We ran DFT (LDA) on Sr₂HfRuO₆ [P4/mmm] and found that its density of states within about 0.4 eV of the Fermi level is 0.445 states/eV per atom and its largest spin moment on one atom is 0.001 μB. We ran DFT (r2SCAN) on Ta₂W₄CN₅ [Cm] and found that its mean distance from N to its 6 nearest neighbours is 2.207 Å and its mean distance from C to its 6 nearest neighbours is 2.210 Å. We ran DFT-PBE on ordered Al₀.₇₅Ga₀.₂₅N [P6₃mc] and found that its formation energy is -1.17 eV/atom. When a (112̄0) slab of CuPt-ordered GaP₀.₅As₀.₅ (8.0 Å film) is calculated with PET-OMAD-S (machine-learned potential), the surface energy is 0.73 J/m2. When a 2D form of WSSe [Cm] (1 layer) is calculated with rev-vdW-DF2, the ionization potential is 5.56 eV. We ran DFT-PBEsol on a (101̄0)-oriented slab of PdAuSn₂ (about 15 Å thick, with Bi for the outermost Sn) and found that its calculated band gap is 0.00 eV. When a (010) slab of HfSnO₄ [Cmmm] (6.8 Å film) is calculated with DFT-PBE, the calculated smallest direct gap is 2.615 eV. We ran LAK on a (110)-oriented slab of BP (about 10 Å thick, with As for the outermost P) and found that its ionization potential is 5.49 eV. When substitutional Si on the Al site (Si_Al) in ordered AlP₀.₅Sb₀.₅ [P4̄m2] (1 in 16) is calculated with DFT (LDA) (remark: doubtful: it includes the strain energy of another functional's geometry), the substitution energy is 1.49 eV. We ran DFT-PBE on SnPtS3Se [P3m1] (under -0.8% of biaxial strain in the (0001) plane (on the ordered crystal's own axes)) and found that its calculated widest gap near the Fermi level is 0.613 eV and its calculated gap between filled and empty levels is 0.613 eV. When a (010) slab of AlBN₂ [Cm] (5.4 Å film) is calculated with optB88-vdW, the electron affinity is 3.29 eV. We ran PBE0@PBE on a sheet of In2SeS [R3m] (4 layers) and found that its calculated smallest direct gap is 1.952 eV. When SrCaTi2O6 [I-42m] is calculated with DFT-PBE (remark: doubtful: the cell and its end members may not have kept one structure), the energy of mixing from SrTiO3 and CaTiO3 in the I4/mcm structure is 6.383 meV/atom. When the (110) surface of zinc-blende CdS [F-43m] (16.8 Å film) is calculated with DFT (LDA), the calculated band gap is 1.51 eV. When bulk CdS (zincblende, F-43m) is measured, the band gap is 2.4 eV (300 K, direct). When the (100) surface of HfTiO4 [I-4m2] (3.9 Å film) is calculated with hybrid DFT (HSE06), the electron affinity is 2.99 eV. When a (110) slab of cubic ZnS (9.5 Å film) is calculated with RPBE, the electron affinity is 3.33 eV. In experiments on it, the electron affinity is 3.8 eV ((110) face, photoemission ionisation energy minus band gap). We ran DFT (r2SCAN) on a (110) slab of cubic Na₃Bi (13.4 Å film) and found that its ionization potential is 3.52 eV. We ran MACE-MPA-0+D3(BJ) (machine-learned potential) on Au₂WS₄ [P4̄2m] and found that its volume is 22.4 Å³/atom. We ran HSE03 on YGa₂AlN₄ [P2/m] and found that its calculated band gap is 1.87 eV. When a (101̄0) slab of hcp Al [P6₃/mmc] (9.8 Å film) is calculated with PW91, the density of states within about 0.2 eV of the Fermi level is 0.500 states/eV per atom. When a sheet of TaMoS2Se2 [Pm] (1 layer) is calculated with PBE+D3(BJ), the formation energy is -0.77 eV/atom. We ran DFT-PBE on LaIrP [I4₁md] and found that its density of states within about 0.2 eV of the Fermi level is 0.584 states/eV per atom. When a (110) slab of Fe₂PtCo [Pmmm] (6.3 Å film) is calculated with DFT-PBEsol, the magnetic moment is 2.00 μB/atom. We ran DFT-PBEsol on a neutral N vacancy in WMoN2 [P63/mmc] (32-atom cell, from the pure elements) and found that its formation energy is 1.38 eV. We ran DFT (r2SCAN) on Ta₃Nb₃C₅N [Pm] and found that its volume is 12.0 Å³/atom. When a (100) slab of InGa₂P₂As [Imm2] (8.1 Å film) is calculated with BLYP, the ionization potential is 4.74 eV. When substitutional Al on the Sn site (Al_Sn) (next to 2 Se and 4 Te) in ordered SnSe₀.₂₅Te₀.₇₅ [C2/m] (12.5% Al) is calculated with DFT-PBEsol, the lattice constant a is 14.44 Å, the lattice constant b is 4.350 Å, the lattice constant c is 7.461 Å, the mean distance from the doped site to its 6 nearest neighbours is 2.875 Å and the change in volume per atom is -3.172 %. When neutral antisite P on the Cd sublattice (P_Cd) (3-fold site) in KCd₄P₃ [R3̄m] (under -3% of biaxial strain in the (0001) plane, 32-atom cell) is calculated with hybrid DFT (HSE06) (remark: doubtful), the net spin moment of the cell is 0.250 μB and the largest spin moment on one atom is 0.043 μB. We ran DFT (LDA) on ordered Hg₀.₈Zn₀.₂Te [Imm2] and found that its lattice constant a is 4.482 Å, its lattice constant b is 22.40 Å, its lattice constant c is 6.328 Å, its density is 7.873 g/cm³, its mean distance to the nearest neighbour is 2.705 Å and its shortest distance between two atoms is 2.592 Å. We ran DFT-PBEsol on a (110) slab of PtNiSi₂ [P4mm] (9.2 Å film) and found that its work function is 4.92 eV. We ran RPBE on ordered Hf₀.₂₅Ti₀.₇₅N [Cmmm] and found that its density of states within about 0.4 eV of the Fermi level is 0.416 states/eV per atom. When Al substituting for Si in Mg2SnSiN4 [I-4] (1 in 4) is calculated with PBE+D3, the calculated widest gap near the Fermi level is 2.365 eV and the calculated gap between filled and empty levels is 0.000 eV.